Simulation summary

Ti$_{3}$NiPd$_{2}$Ge$_{3}$ in Amm2, +1.5% uniaxial strain along [100] by DFT (PBEsol) (remark: without LO-TO splitting) -> highest zone-center phonon frequency 284 cm⁻¹
Ta2V2CN3 in P3m1 by DFT (PBEsol) (remark: without LO-TO splitting) -> highest zone-center phonon frequency 713 cm⁻¹
TaNi in P4/nmm by PET-OMat-S (machine-learned potential) (remark: without LO-TO splitting) -> highest zone-center phonon frequency 233 cm⁻¹
SrHg2Si2 in I4/mmm by rev-vdW-DF2 (remark: without LO-TO splitting) -> highest zone-center phonon frequency 205 cm⁻¹
Cu2HOCl in P4mm by optB88-vdW (remark: without LO-TO splitting) -> highest zone-center phonon frequency 3439 cm⁻¹
H$_{2}$P$_{2}$ZrO$_{6}$ in P$\bar{3}$m1 by r2SCAN+D3(BJ) (remark: without LO-TO splitting) -> highest zone-center phonon frequency 2543 cm⁻¹
In2Al5As4Bi3 in R3m, -0.8% uniaxial strain along [1-100] by DFT (PBEsol) (remark: without LO-TO splitting) -> highest zone-center phonon frequency 350 cm⁻¹
HfAu$_{2}$ in I4/mmm by hybrid DFT (HSE06) (remark: without LO-TO splitting) -> highest zone-center phonon frequency 149 cm⁻¹
HfZrCN in P4/mmm by DFT (PBEsol) (remark: without LO-TO splitting) -> highest zone-center phonon frequency 550 cm⁻¹
Y2ZrP3 in I4/mmm, +0.5% biaxial strain in the (001) plane by PET-OMat-S (machine-learned potential) (remark: without LO-TO splitting) -> highest zone-center phonon frequency 325 cm⁻¹
MgY$_{2}$SiN$_{4}$ in I$\bar{4}$2m by MACE-MPA-0 (machine-learned potential) (remark: without LO-TO splitting) -> highest zone-center phonon frequency 722 cm⁻¹
Sn$_{4}$GeSeTe$_{4}$ in R3m by DFT (r2SCAN) (remark: without LO-TO splitting) -> highest zone-center phonon frequency 159 cm⁻¹
Zr$_{2}$TiCu in P4/mmm by DFT (r2SCAN) (remark: without LO-TO splitting) -> highest zone-center phonon frequency 235 cm⁻¹
Cd2WMoN4 in P-6m2 by MACE-MPA-0 (machine-learned potential) (remark: without LO-TO splitting) -> highest zone-center phonon frequency 590 cm⁻¹
MgBi$_{2}$O$_{6}$ in P$\bar{3}$1m by vdW-DF-C09 (remark: without LO-TO splitting) -> highest zone-center phonon frequency 524 cm⁻¹
CdZn$_{2}$SSe$_{2}$ in Cm, +2% uniaxial strain along [100] by DFT (r2SCAN) (remark: without LO-TO splitting) -> highest zone-center phonon frequency 291 cm⁻¹
CuRh$_{2}$Pt in I4/mmm by MACE-MPA-0 (machine-learned potential) (remark: without LO-TO splitting) -> highest zone-center phonon frequency 194 cm⁻¹
Ti$_{3}$Mn$_{2}$Pd in P4/mmm, on the lattice of Hf3Mn2Pd by DFT (r2SCAN) (remark: without LO-TO splitting) -> highest zone-center phonon frequency 305 cm⁻¹
Pd$_{10}$ZnCd in C2/m by DFT (PBEsol) (remark: without LO-TO splitting) -> highest zone-center phonon frequency 227 cm⁻¹
NiAuSn in I4/mmm, -1.5% uniaxial strain along [100] by DFT (r2SCAN) (remark: without LO-TO splitting) -> highest zone-center phonon frequency 200 cm⁻¹
Sr$_{2}$Ca$_{2}$Pb$_{2}$P$_{2}$BiSb in Cm by DFT (r2SCAN) (remark: without LO-TO splitting) -> highest zone-center phonon frequency 244 cm⁻¹
La$_{2}$CuGe in Fm$\bar{3}$m by HISS+SOC (remark: without LO-TO splitting) -> highest zone-center phonon frequency 135 cm⁻¹
9R-BaRuO3 in R-3m by DFT (r2SCAN) (remark: without LO-TO splitting) -> highest zone-center phonon frequency 645 cm⁻¹ [lab value: highest zone-centre phonon 625 cm⁻¹ (9-layer polytype, single crystal, 300 K, Raman scattering)]
cubic Fr2AgGaF6 in Fm-3m, no. 225 by HSE03 (remark: without LO-TO splitting) -> highest zone-center phonon frequency 497 cm⁻¹